First-principles data

DFT-PBEsol gives trigonal MnCo3Al2 in P-3m1, #164 a volume per atom of 11 Å^3/atom.

PBE0 gives rhombohedral ZnSiO3 in R-3c, #167 a computed energy band gap of 6.5 eV.

DFT-PBEsol gives rhombohedral CaCdPH in R-3m, #166 (fixed CaZnPH cell) a bulk modulus K of 90 GPa.

optPBE-vdW gives BeO in Fm-3m a Voigt–Reuss–Hill shear modulus of 134.7 GPa, an E_Hill of 340.0 GPa, an elastic stiffness coefficient c11 of 287.2 GPa, an elastic stiffness coefficient c12 of 214.2 GPa and an elastic stiffness coefficient c44 of 296.3 GPa. In the lab, BeO (P63mc) shows a shear modulus of 159 GPa (298 K, polycrystal average from single-crystal values). In the lab, BeO (α, P63mc) shows a Young's modulus of 386 GPa (99.5% BeO ceramic).

HSE12 gives orthorhombic Co2Sn3Pb in Fmm2, #42 a volume per atom of 18 Å^3/atom.

DFT (r2SCAN) predicts that monoclinic Y2FeCoGe4 in C2, #5 has a computed energy band gap of 0.0 eV.

hybrid DFT (HSE06) gives Fr3YLu2S6 in C2/m (at 4 GPa) a longest Y bond length in the first coordination shell of 2.724 Å and a ΔV/V of -7.324 %.

SCAN0 gives orthorhombic Y2SiO5 in Pnma, #62 a computed lowest direct band-gap energy E_dir of 7.109 eV. Experiment gives Y2SiO5 (C2/c) an optical gap of 6.69 eV (8 K).

DFT (LDA) gives hexagonal YAgSi in P-62m, #189 (fixed LuAgSi cell) a DOS within ~0.2 eV of EF of 0.166 states/eV per atom.

DFT-PBEsol gives tetragonal MoCrPt6 in P4/mmm, #123 (ε_biax = +3% in the (100) plane, all other strains zero) an average nearest-neighbor distance of 2.775 Å, a minimum first-shell coordination distance d_min of Pt of 2.767 Å and a longest Pt bond length in the first coordination shell of 2.868 Å.

hybrid DFT (HSE06) gives monoclinic PbHfSiO5 in C2/c, #15 (fixed CaHfSiO5 cell) a computed lowest direct band-gap energy E_dir of 4.724 eV and an orientationally averaged effective hole mass (harmonic average) of 1.000 m₀.

EAM (force field) predicts that CoCu6 in R-3m has a volume per atom of 12 Å^3/atom.

hybrid DFT (HSE06) predicts that Ca2Nb2O7 in C2/m (-2% biaxial strain in the (001) plane) has a computed energy band gap of 5.7 eV. In experiments on unstrained Ca2Nb2O7 (phase not stated), the band gap is 4.3 eV (powder).

DFT (r2SCAN) predicts that monoclinic Bi4GeSe3 in P2/c, #13 has a computed energy band gap of 0.0 eV.

CHGNet 0.3.0 (machine-learned potential) predicts that monoclinic BaLaNiPO6 in Cm, #8 has a volume per atom of 12 Å^3/atom.

DFT (r2SCAN) predicts that rhombohedral Ti3FeTe6 in R-3, #148 has a ΔEf of -0.6 eV/atom.

SCAN gives trigonal SrRuTeO6 in P312, #149 (-1.5% (0001) biaxial strain) a maximum spin magnetic moment on a single atom of 1.494 Bohr magnetons.

WC gives tetragonal ZrNbSi2Sb2 in P4mm, #99 a volume per atom of 19 Å^3/atom.

MGGAC predicts that tetragonal LaAlOSe2 in P4/nmm, #129 has an orientationally averaged effective hole mass (harmonic average) of 0.546 m₀.

AM05 predicts that rhombohedral Pb3ZnSnS5 in R3m, #160 has a volume per atom of 24 Å^3/atom.

hybrid DFT (HSE06) predicts that trigonal Ba2Al3InO8 in P3, #143 has a me* of 0.47 m₀.

rVV10 gives trigonal Sb4TeSe3Br4 in P3m1, #156 an orientationally averaged effective hole mass (harmonic average) of 0.577 m₀.

DFT (LDA) predicts that orthorhombic CuFeCoSnGe in Pmma, #51 (FM configuration) has a maximum spin magnetic moment on a single atom of 0.467 Bohr magnetons.

DFT (r2SCAN) gives Mg3SnPb2As3Sb3 in Cm a volume per atom of 32 Å^3/atom.